Sc2Ni2Sn [P4/mbm] / r²SCAN / net magnetization: 0.00 μB/atom
GaIn[Rh(CN)6]2 / r2SCAN-D4 / volumetric elastic modulus: 38.7 GPa / −ΔE_ads(H2O): 34.1 kJ mol⁻¹ / maximum diameter of a sphere that can be included: 3.81 Å
crystal of GaP with zinc doping of 10^16.75 per cm³, thermally annealed at 550 °C following 850 °C growth at anion share 0.3 under hydrogen at 10^−1 bar / HSE (33% exact exchange) defect energies in mass action (remark: an upper limit) / log₁₀ of the concentration of compensating charges in cm⁻³: 12
Na3Ca2BiO6 [Fddd] / r2SCAN+rVV10 / atomic volume: 13.2 Å³ per atom; vs measured: volume 13.41 Å³/atom (294 K, diffraction)
crystal of GaAs with zinc doping of 10^18.45 per cm³, thermally annealed at 550 °C following 600 °C growth at anion share 0.6 under hydrogen at 10^−1 bar / r2SCAN (remark: an upper limit) / log₁₀ of the concentration of compensating charges in cm⁻³: 12
CoCuGa2 [Fm-3m] / r²SCAN / density ρ: 8.78 g/cm3 / energy relative to competing phases: 129 meV atom⁻¹ / cohesive energy: 3.62 eV per atom / density of states at the Fermi level: 0.45 per eV per atom
Be2ThN2(11-21) surface [P-3m1] / r²SCAN / surface energy σ: 1.49 J/m2
LiLa2MnO6 [P21/c] / r2SCAN+U / atomic volume: 11.5 Å³ per atom
TlGaO2 [R32] / r2SCAN+rVV10 / atomic volume: 15.3 Å³ per atom
W2SCl2 [Cmcm], H_i / r2SCAN+rVV10, against HSE06's band edges / donor depth below Ec: 1.52 eV / acceptor level above the VBM: 0.53 eV / ionization energy of the deepest defect level, measured from the nearer band edge: 0.53 eV
Br/Si3/H under 1.5% tensile strain with a sheet hole density of 1.6×10¹³ cm⁻² / r²SCAN / ΔEg (Stark): 33 meV / capacitive equivalent oxide thickness (CET): 1.40 nm
Cs3Mg2F7 [I4/mmm] / r²SCAN / density ρ: 4.77 g/cm3 / energy relative to competing phases: 31 meV atom⁻¹ / cohesive energy: 4.35 eV per atom